Calculated properties

(001)-oriented MoMg3N3 surface (Cmcm, orthorhombic), 11.1 Å film; r²SCAN+SOC (remark: doubtful: it includes the strain energy of another functional's geometry); specific surface energy 1.03 J/m²
Pt3Fe2Mo (P4/mmm, tetragonal); HSE; DOS near EF (about ±0.2 eV) 0.434 states/eV per atom; spin polarisation near the Fermi level -24.11 %; largest single-site spin moment (m_max) 3.496 μB
La2Ag3CuAl4 (P-4m2), Ga substituting for Al (site 2 of 3), 25% Ga; MVS; DOS near EF (about ±0.4 eV) 0.562 states/eV per atom
Ag3Zn3Ga2 (C2/m), (010) surface, 6.8 Å film; HSE; DOS near EF (about ±0.2 eV) 0.223 states/eV per atom
Ba4P2O (Cmce), (110) surface, 6.5 Å film; r²SCAN; calculated lowest direct bandgap 1.066 eV
PbSi5Ge6 (P3m1, trigonal), point defect P_Ge (site 2 of 6), 1 in 18; HSE (remark: doubtful: it includes the strain energy of another functional's geometry); substitution energy -0.20 eV
Al2Pt, (311)-oriented film, about 7 Å thick, with In for the outermost Al; GGA-PBEsol; average nearest-neighbor distance ⟨dNN⟩ 2.509 Å; thickness between the outermost atoms 6.732 Å; nearest-neighbour distance from a substitution site to the rest of the slab 2.661 Å
HfPbO3 (C2/m, monoclinic); GGA-PBEsol; average volume per atom 15.0 Å³/atom; vs expt.: HfPbO3 (Pbam): volume = 14.12 Å³/atom (diffraction)
YbH2O2Cl (P21/m, monoclinic), point defect Se_Cl, 1 in 4; r²SCAN; unit-cell parameter a 6.283 Å; length of lattice vector b 3.577 Å; unit cell dimension c 6.763 Å; average bond length at the dopant site (3 nearest neighbors) 2.254 Å; relative variation of the volume per atom 6.564 %
Ni6YGe6 (P-31m, trigonal), point defect V_Ge^{0} (site 1 of 3), 39-atom cell; r²SCAN; DOS near EF (about ±0.4 eV) 0.566 states/eV per atom
Ni4Cu3Al (I4/mmm), (100) surface, 9.0 Å film; r²SCAN; DOS near EF (about ±0.2 eV) 0.678 states/eV per atom
Sr5Ge3 (I4/mcm), As substituting for Ge (9-fold site), 1 in 12; r²SCAN+SOC (remark: doubtful: it includes the strain energy of another functional's geometry); substitution energy -1.34 eV
Rb2CaCl2I2 (I4/mmm), (100) surface, 8.0 Å film; optB88-vdW; IP 5.17 eV
(100)-oriented CuAgCs2Br6 surface (I4/mmm, tetragonal), 14.8 Å film; SOGGA; calculated lowest direct bandgap 0.478 eV
Nb4O5 (P42/nmc, tetragonal), vanadium substitutional on niobium, 1 in 16; r²SCAN; unit-cell parameter a 6.631 Å; unit cell dimension c 4.799 Å; average bond length at the dopant site (5 nearest neighbors) 2.096 Å; relative variation of the volume per atom -1.156 %
Hg2Cd4Se5Te (Cm, monoclinic), point defect V_Cd^{0} (site 2 of 4), 36-atom cell; GGA-PBEsol; calculated energy gap between occupied and unoccupied states 0.000 eV; calculated largest gap near EF 0.275 eV